Cu2TlAlOSe3 [P1] / DFT-PBEsol / softest optical mode frequency at q = 0 (negative if unstable): 44.50 1/cm
Nb3Ru [Fm-3m, No. 225], at 10 GPa / DFT-PBEsol / softest optical mode frequency at q = 0 (negative if unstable): 213.1 1/cm
CaMnS2O8 [C2/m, No. 12] / DFT-HSE06 (remark: doubtful: two programs disagree under PBEsol) / softest optical mode frequency at q = 0 (negative if unstable): 42.11 1/cm
cubic ZrAl3, at 12 GPa / vdW-DF3-opt1 / softest optical mode frequency at q = 0 (negative if unstable): 240.9 1/cm
LiGaO2 [I-42d] / DFT-PBEsol / softest optical mode frequency at q = 0 (negative if unstable): 204.3 1/cm / direction-averaged lattice contribution to the thermal conductivity at 300 K: 22.71 W/(m K) / κ_L perpendicular to c at 300 K: 19.27 W/(m K) / phonon thermal conductivity along the c-axis at 300 K: 29.59 W/(m K) / directionally averaged lattice thermal conductivity at 300 K without isotope scattering: 23.31 W/(m K) [measured: LiGaO2 (Pna21): thermal conductivity 17 W/(m K) (single crystal, 295 K, 3-omega)]
LaFe2P2 [I4/mmm], at 6 GPa / DFT-r2SCAN / softest optical mode frequency at q = 0 (negative if unstable): 138.5 1/cm
InSeF [C2/m, No. 12] / DFT (LDA) / softest optical mode frequency at q = 0 (negative if unstable): 66.64 1/cm
NaLiSe [P4/nmm, No. 129] / vdW-DF-cx / softest optical mode frequency at q = 0 (negative if unstable): 104.0 1/cm